Computed values

| Compound | Symmetry | System | experimental value | Theory | Theoretical band gap [eV] |
|---|---|---|---|---|---|
| O1-nickel dioxide | P-3m1 | - | - | DFT (LDA) | 0.67 |
| hexagonal LaCl3 | P63/m | (0001) surface, 8.6 Å film | bulk LaCl3 (P63/m): optical gap 6.53 eV (10 K, luminescence excitation spectrum) | r²SCAN+D4 | 4.49 |
| Fe3PtPdNi | Pm | - | - | BLYP | 0.00 |
| ZrTi3 | P63/mmc | - | Ti0.75Zr0.25 (alloy, α (hcp), P63/mmc): band gap 0 eV (a metal, no gap) | rev-vdW-DF2 | 0.00 |
| Cs2Pb2Cl3IBr2 | Pmm2 | - | - | DFT (LDA) | 1.40 |
| Hf4AgZnAl6 | C2/m | - | - | DFT-PBE | 0.00 |
| rock salt zinc oxide | - | - | ZnO (P63mc): band gap 3.37 eV (powder, 10 K, photoluminescence) | DFT-HSE06 | 2.40 |
| indium monoselenide | P-1 | - | InSe (γ (InSe-I)): band gap 1.27 eV (298 K) | r²SCAN+D4 | 1.40 |
| In5As3Sb2 | I-4m2 | (100) surface, 4.4 Å film | InAs0.6Sb0.4 (random alloy without CuPt ordering, F-43m): band gap 0.12 eV (film, 13 K, photoluminescence) | DFT-PBEsol | 0.91 |
| LaAlH6 | R-3m | (11-20) surface, 9.7 Å film | - | DFT-PBEsol | 1.96 |
| CdI2-type germanium diiodide | P-3m1 | nanosheet, 2 layers | bulk GeI2 (P-3m1): band gap 2.59 eV (optical measurement) | PBE0@PBE | 3.41 |
| Hf3TiS8 | P-3m1 | nanosheet, 3 layers | - | DFT (LDA) | 0.47 |